Simulation summary

According to PET-OMAD-S+D3(BJ) (machine-learned potential), BiF3 [Pnma] (-1% biaxial strain in the (001) plane) has a cell volume per atom of 13.0 Å³/atom. Measurements on unstrained BiF3 (Fm-3m) find a volume of 12.10 Å³/atom (295 K, diffraction).